hexagonal lanthanum oxide (+0.75% uniaxial strain parallel to [1-100]) was studied in LDA, where its calculated lowest direct bandgap equals 3.807 eV. Experimentally, La2O3 (C-form, Ia-3) has an optical gap of 5.6 eV (film, onset of strong absorption, UV absorption edge).
hexagonal titanium mercury lead carbide (Ti4HgPbC2) (P-6m2) ((11-20)-plane biaxial strain: +1%) was studied in MACE-MPA-0 (machine-learned potential), where its E(ε) − E(0) equals 2.429 meV atom⁻¹ and its mean in-plane normal stress in the tension-positive convention equals 2.500 GPa.
NaTiNBr (R3m) was studied in revPBE (remark: doubtful), where its DOS within ~0.2 eV of E_F equals 0.294 states/eV per atom and its spin polarization around the Fermi energy equals 95.22 %.
monoclinic tantalum niobium oxide (TaNbO5) (P2/m) was studied in GGA-PBEsol, where its calculated lowest direct bandgap equals 2.136 eV.
Within GGA-PBEsol, Zr3Mo3GaSn (R3) (+2.25% uniaxial strain along [1-100], other dimensions held) is found to have a DOS within ~0.2 eV of E_F of 1.079 states/eV per atom, an E(ε) − E(0) of 5.132 meV atom⁻¹ and a uniaxial stress (tension positive) of 4.601 GPa.
GeSi3O8 (P2/m) (-0.8% uniaxial strain along [100]) was studied in PET-OMat-S (machine-learned potential), where its volume equals 8 Å³ per atom.
cubic Cs2SnI6 (cesium tin(IV) iodide) (Fm-3m) was studied in TPSS, where its CBM effective mass equals 0.28 mₑ.
Within rSCAN, tetragonal calcium cadmium fluoride (CaCdF4) (P4/mmm) (remark: doubtful: it includes the strain energy of another functional's geometry) is found to have an E_f of -3.4 eV per atom.
LuY2N3 (P-3m1) was studied in MACE-MPA-0 (machine-learned potential), where its volume equals 14 Å³ per atom.
Within LDA, trigonal niobium molybdenum rhenium sulfide (NbMo2ReS8) (P3m1) ((0001)-plane biaxial strain: -1.5%) (remark: doubtful) is found to have a maximum atom-resolved spin moment of 0.005 μB.
Within GGA-PBEsol, monoclinic titanium niobium molybdenum nitride (Ti2Nb2MoN5) (Cm) ((001)-plane biaxial strain: +2.4%) is found to have a lattice parameter a of 10.45 Å, a unit-cell edge length b of 3.064 Å, a c-axis lattice parameter of 7.349 Å, a mass per unit volume of 7.294 g/cm^3, a ⟨d_NN⟩ of 2.117 Å and a minimum distance from Ti to its nearest neighbors of 2.083 Å.
Within GGA-PBEsol, ZrN (P63/mmc) (started as P63/mmc) is found to have a mass per unit volume of 7.455 g/cm^3, a ⟨d_NN⟩ of 2.273 Å, a lattice parameter a of 3.158 Å, a c-axis lattice parameter of 5.429 Å and a minimum distance from Zr to any other atom of 2.273 Å. Experimentally, ZrN (Fm-3m) has a density of 7.32 g/cm³ (theoretical density).
RbLiF2 (C2/c) (-1% uniaxial strain along [100]) was studied in GGA-PBEsol, where its CBM effective mass equals 0.54 mₑ.
Within HSE06, trigonal GaScBN3 (P3m1) is found to have a calculated band gap E_g of 3.3 eV.
tetragonal sodium silver fluoride (NaAgF2) (P4/mmm) was studied in r²SCAN (remark: doubtful), where its m_h* (harmonic average over directions) equals 1.323 mₑ.
manganese titanate-II was studied in GGA-PBEsol, where its lattice parameter a equals 5.117 Å, its c-axis lattice parameter equals 13.84 Å, its mass per unit volume equals 4.786 g/cm^3, its ⟨d_NN⟩ equals 1.919 Å, its minimum distance from Mn to its nearest neighbors equals 2.057 Å and its longest Mn–X distance (X = first-shell neighbor) equals 2.199 Å. Experimentally, it has a = 5.205, c = 13.7 Å (LiNbO3 structure (MnTiO3 II)) and a density of 4.68 g/cm³ (LiNbO3 structure (MnTiO3-II)).
tetragonal BaSnO2S (P4/mmm) (at 5 gigapascals) was studied in GGA-PBEsol, where its volume equals 17 Å³ per atom.
Within GGA-PBEsol, orthorhombic barium strontium titanium oxide (Ba2SrTi3O9) (Cmmm) ((001)-plane biaxial strain: -0.5%) is found to have a longest Sr–X distance (X = first-shell neighbor) of 2.777 Å and a lattice strain Δd/d_0 of the (001) planes of 0.340 %.
monoclinic gallium scandium oxide (Ga3ScO6) (Cm) (fixed Ga3AlO6 cell) was studied in GGA-PBEsol, where its ⟨d_NN⟩ equals 1.843 Å and its mean distance between the scandium site and the 6 closest atoms equals 2.049 Å.
Within MACE-MPA-0+D3(BJ) (machine-learned potential), trigonal WMoS3Te (P3m1) is found to have a volume of 19 Å³ per atom.
monoclinic SnGe3S2Se2 (Pm) ((001)-plane biaxial strain: +0.8%) was studied in HSE06@PBE, where its calculated lowest direct bandgap equals 1.577 eV.
Within rev-vdW-DF2, GeBi2Sb2Te7 (P-3m1) (+3% uniaxial strain along [11-20]) is found to have a lattice parameter a of 4.360 Å, a c-axis lattice parameter of 23.46 Å, a mass per unit volume of 6.877 g/cm^3, a ⟨d_NN⟩ of 3.058 Å, a minimum distance from Te to its nearest neighbors of 3.009 Å and a longest Te–X distance (X = first-shell neighbor) of 3.269 Å.
B2 cesium chloride ((111) biaxial strain, ε_∥ = +1.5%, ε_⊥ = 0) was studied in GGA-PBEsol (remark: without LO-TO splitting), where its maximum zone-center phonon frequency (no LO-TO splitting) equals 91 cm-1. Experiment gives CsCl (Pm-3m) a highest zone-centre phonon of 101 cm⁻¹ (film, far-infrared transmission).
Ti8CN3 (C222) (+3% biaxial strain in the (001) plane, other dimensions held) was studied in GGA-PBEsol, where its DOS within ~0.4 eV of E_F equals 0.534 states/eV per atom, its E(ε) − E(0) equals 26.27 meV atom⁻¹ and its mean in-plane normal stress in the tension-positive convention equals 10.69 GPa.
cubic NiCu intermetallic (Pm-3m) was studied in GGA-PBEsol, where its mass per unit volume equals 9.373 g/cm^3, its ⟨d_NN⟩ equals 2.414 Å, its lattice parameter a equals 2.787 Å and its minimum distance from Ni to any other atom equals 2.414 Å.
A sheet of MoW3S8 was studied in LAK, where its m_h* (harmonic average over directions) equals 2.279 mₑ.
rhombohedral indium gallium aluminum sulfide (InGaAl2S6) (R3) was studied in PBE0@PBE, where its calculated lowest direct bandgap equals 3.480 eV.
zinc-blende indium antimonide (+1.6% uniaxial strain parallel to [111]) was studied in CHGNet 0.3.0+D3(BJ) (machine-learned potential), where its volume equals 35 Å³ per atom. When unstrained InSb (F-43m) is measured, the volume is 34.12 Å³/atom (diffraction).
Within SevenNet-l3i5 (machine-learned potential), rhombohedral lutetium titanium oxide (Lu4Ti3O12) (R-3) is found to have an E_f of -3.4 eV per atom.
alpha-Sn (Fd-3m) was studied in GGA-PBEsol, where its DOS within ~0.2 eV of E_F equals 0.069 states/eV per atom.
WTiO4 (Cmmm) was studied in GGA-PBE, where its lattice parameter a equals 6.682 Å, its unit-cell edge length b equals 6.920 Å, its c-axis lattice parameter equals 2.872 Å, its mass per unit volume equals 7.395 g/cm^3, its ⟨d_NN⟩ equals 1.991 Å and its minimum distance from O to its nearest neighbors equals 1.969 Å.
Within Stillinger-Weber (force field), Hg3Zn5Te8 (P3m1) is found to have an isotropic shear modulus μ (Hill approximation) of 17.89 GPa, an E_VRH of 47.84 GPa, a c11 of 78.98 GPa, a c12 of 38.93 GPa, a c13 of 33.48 GPa and a c33 of 71.98 GPa.